compound; symmetry; system; method; remark; result; experimental value
SnGe; I-4m2; -; GFN1-xTB (tight binding); -; volume 20.0 Å³/atom; -
As3SbSeTe5; Cm; -; HSE06@PBE; doubtful: the step to a band edge, which was taken from another method's bands, may not hold here; computed band gap 0.51 eV; -
tetragonal Cu2Mn2AsBi; P4mm, tetragonal; -; SevenNet-l3i5 (machine-learned potential); -; lowest optical phonon at the zone centre (negative if imaginary) 56.16 cm⁻¹; -
cubic Au; Im-3m, cubic; -; PBE+D3(BJ)+SOC; doubtful; density of states within about 0.2 eV of the Fermi level 0.291 states/eV per atom; -
monoclinic Hf2Ta3C5; C2/m, monoclinic; on the lattice of Ti2Ta3C5; PBE; -; density of states within about 0.2 eV of the Fermi level 0.253 states/eV per atom; -
rhombohedral VCl3; R-3, rhombohedral; at 6 GPa; PBE+D3(BJ); -; magnetic moment 0.50 μB/atom; -
monoclinic TaNbC2; C2/m, monoclinic; C2/m order; r2SCAN+SOC; doubtful: it includes the strain energy of another functional's geometry; energy relative to the Cm order 0.358 meV/atom; -
rhombohedral LiAlS2; R3m, rhombohedral; -; PET-OMat-S (machine-learned potential); -; "elastic constant C44 13.20 GPa; Poisson's ratio (Hill average) 0.282; longitudinal speed of sound in a polycrystal 5.635 km/s; transverse speed of sound in a polycrystal 3.104 km/s; elastic Debye temperature 378.7 K"; -
tetragonal Pb2HfZrO6; P4/mmm, tetragonal; at 9 GPa; HSE06@PBE; -; computed band gap 3.50 eV; -
rhombohedral Sn2CGe; R3m, rhombohedral; -; SevenNet-0 (machine-learned potential); doubtful: it relaxed to a cell whose proportions differ from the given one's by over 8%; formation energy 0.63 eV/atom; -
monoclinic MgSc6HfO12; C2, monoclinic; -1.5% biaxial strain in the (001) plane; PBE; -; electron effective mass 0.79 m_e; -
InGa7As8; P3m1; -; LDA; -; "density 5.488 g/cm³; mean distance to the nearest neighbour 2.444 Å; lattice constant a 3.990 Å; lattice constant c 26.38 Å; mean distance from the As site to its 4 nearest neighbours 2.454 Å"; -
L12 ScAl3; -; -; PET-OMat-S (machine-learned potential); -; "shear modulus (Hill average) 60.45 GPa; Young's modulus (Hill average) 146.1 GPa; elastic constant C11 167.6 GPa; elastic constant C12 41.39 GPa; elastic constant C44 58.75 GPa; Poisson's ratio (Hill average) 0.208"; shear modulus 68 GPa (L1_2, 298 K), Young's modulus 164.2 GPa (polycrystal, ultrasonic pulse echo), Poisson's ratio 0.22 (L1_2, 298 K)
rhombohedral MgSc4CdAl2; R-3m, rhombohedral; -3% biaxial strain in the (10-10) plane, other dimensions held; LDA; -; "density of states within about 0.2 eV of the Fermi level 0.694 states/eV per atom; energy relative to the unstrained cell 23.79 meV/atom; mean in-plane stress, positive in tension -7.002 GPa"; -
NaYZn6P5; I4mm; -; PBE; -; formation energy -0.31 eV/atom; -
ZnSnN2; P-6m2; -; PBE+D3; doubtful: it includes the strain energy of another functional's geometry; formation energy 0.72 eV/atom; -
Mg2Br3I; P3m1; at 2 GPa; r2SCAN+rVV10; -; volume 26.3 Å³/atom; -
rhombohedral CaZrPd4Bi2; R-3m, rhombohedral; at 8 GPa; r2SCAN; -; computed band gap 0.00 eV; -
rhombohedral CsNbF6; R-3, rhombohedral; -1.5% uniaxial strain along [0001]; MACE-MPA-0 (machine-learned potential); doubtful; "energy relative to the unstrained cell 0.435 meV/atom; uniaxial stress, positive in tension -0.440 GPa"; -
monoclinic YInAl2N4; P2/m, monoclinic; -; PBEsol; -; "density 6.015 g/cm³; mean distance to the nearest neighbour 2.137 Å; lattice constant a 5.343 Å; lattice constant b 3.145 Å; lattice constant c 5.443 Å; β of the conventional cell 108.7 °"; -
VZr2N3; P-3m1; -; PBEsol; doubtful; formation energy -1.65 eV/atom; -
tetragonal WRu; P4/mmm, tetragonal; -; PBE; -; volume 15.0 Å³/atom; -
orthorhombic TiGeO4; Cmmm, orthorhombic; on the lattice of SiGeO4; PBE; -; computed smallest direct gap 1.534 eV; -
tetragonal PbTiO3; P4mm; -; SevenNet-l3i5 (machine-learned potential); doubtful: it relaxed to a cell whose proportions differ from the given one's by over 8%; formation energy -2.33 eV/atom; formation enthalpy -286.5 kcal/mol, or -2.485 eV/atom (distorted CaTiO3 type, 298 K)
orthorhombic ZnSiN2; -; -0.5% biaxial strain in the (001) plane; SevenNet-l3i5 (machine-learned potential); -; "energy relative to the unstrained cell 0.744 meV/atom; mean in-plane stress, positive in tension -2.271 GPa"; -
tetragonal KYHf2O6; P4/mmm, tetragonal; on the lattice of KLaHf2O6; PBE0; -; computed smallest direct gap 5.742 eV; -
hexagonal ZrMoN2; P-6m2, hexagonal; -; PBE; -; volume 11.0 Å³/atom; -
orthorhombic Hf2CoRu2Si4; Imm2, orthorhombic; -; PBE; -; density of states within about 0.2 eV of the Fermi level 0.436 states/eV per atom; -
wurtzite BP; -; -1% biaxial strain in the (0001) plane; PBE0; -; computed band gap 2.35 eV; unstrained BP (adamantine, F-43m): band gap 2.0 eV (300 K)
cubic CsGeBr3; Pm-3m, cubic; -; HSE06; -; computed smallest direct gap 1.327 eV; -
InGaP2; P3m1; -; GW (G0W0 from PBE); -; computed smallest direct gap 1.389 eV; InGaP2 (alloy, F-43m): band gap 1.9 eV (295 K)
TaTiS4; -; sheet; PBE; -; "density of states within about 0.2 eV of the Fermi level 0.639 states/eV per atom; spin polarisation near the Fermi level 18.20 %; largest spin moment on one atom 0.203 μB"; -